Computed values

NbBiO<sub>4</sub> (Cmc2<sub>1</sub>); DFT (r2SCAN); cell volume per atom 13.9 Å3/atom [expt.: NbBiO4 (P-1): volume 13.55 Å³/atom (diffraction)]
Al<sub>5</sub>Ni<sub>2</sub>PtCo<sub>2</sub> (P4mm), P4mm order with 27% unlike pairs; DFT-PBEsol; cell volume per atom 12.1 Å3/atom